First-principles data

In experiments on LiI(H2O) (phase not stated), the density is 3.13 g/cm³. LiI·H2O [Amm2, orthorhombic] was studied in r2SCAN meta-GGA, where its calculated density equals 2.69 g cm⁻³ and its energy of cohesion equals 3.23 eV atom⁻¹.
CsSnF3 (cesium tin fluoride) [Pm-3m, cubic] was studied in r2SCAN meta-GGA, where its calculated Eg equals 1.77 eV.
Within r2SCAN meta-GGA, the (111) facet of ScYGe2 [Pmmn, orthorhombic] is found to have a surface energy per unit area of 1.00 J m-2.
BiCs2F5 [Cmcm, orthorhombic] was studied in r2SCAN meta-GGA, where its volume per atom equals 21.9 Å³ per atom.
The (110) facet of PbY3B [Pm-3m, cubic] was studied in r2SCAN meta-GGA, where its surface energy per unit area equals 1.23 J m-2.
Cr23C6-type Ni23B6 was studied in r2SCAN meta-GGA, where its calculated density equals 8.52 g cm⁻³, its formation energy ΔEcp relative to the most competing phases equals 28 meV per atom, its energy of cohesion equals 5.12 eV atom⁻¹ and its density of states at the Fermi level equals 0.73 per eV per atom.
Within r2SCAN+rVV10, against HSE06's band edges, a substitutional phosphorus impurity at the sulfur site (PS) in AlInS3 [P63mc, hexagonal] is found to have an acceptor transition level relative to the valence band maximum of 0.86 eV and a deepest defect level measured from the nearest band edge of 0.86 eV.
H in Rh containing 10000 ppm In at 141 °C and +1.2 GPa was studied in PBE with harmonic transition-state theory and trapping (remark: positive pressure is hydrostatic tension), where its log₁₀ of the effective diffusivity D_eff in m²/s equals -12.14 and its log₁₀ of the permeability Φ in mol/(m·s·Pa^0.5) equals -14.88.
In experiments on PtO2 (P-3m1), the band gap is 1.8 eV (nanostructure, quoted from Jin et al.). alpha-platinum dioxide [P-3m1, trigonal] was studied in r2SCAN+rVV10, where its calculated Eg equals 1.67 eV.
The (001) surface of BaRh2Sb2 [I4/mmm] was studied in r2SCAN+rVV10, where its surface energy per unit area equals 0.71 J m-2.
Within r2SCAN meta-GGA, Pd2Y2Sm3Sb [Pna21, orthorhombic] (remark: 4f moments left out) is found to have a magnetization M of 0.00 Bohr magnetons per atom.
As measured, Y1.5In0.5O3 (alloy, Ia-3) has a band gap of 4.7 eV (film, UV-vis transmission). Within r2SCAN meta-GGA, Y3InO6 [R3] (no spin) is found to have a calculated Eg of 3.66 eV.